Q: What does r²SCAN give for B2 TiFe (+1.2% biaxial strain in the (001) plane)?
A: The volume per atom is 13 A^3/atom.
Experiment gives unstrained TiFe (Pm-3m) a volume of 13.18 Å³/atom (diffraction).

Q: What does PET-MAD-S 1.6+D3(BJ) (machine-learned potential) give for rock-salt AgBr (space group Fm-3m) (+0.5% biaxial strain in the (111) plane)?
A: The volume per atom is 24 A^3/atom.
Measurements on unstrained AgBr (Fm-3m) find a volume of 24.07 Å³/atom (diffraction).

Task: estimate the PET-OMAD-S (machine-learned potential) result for Mo4AlC3 (space group P63/mmc, No. 194) (-3% uniaxial strain along [11-20]).
Answer: volume per atom 12 A^3/atom

Q: What does PBEsol give for Co3Fe (space group Pm-3m, No. 221)?
A: The volume per atom is 11 A^3/atom.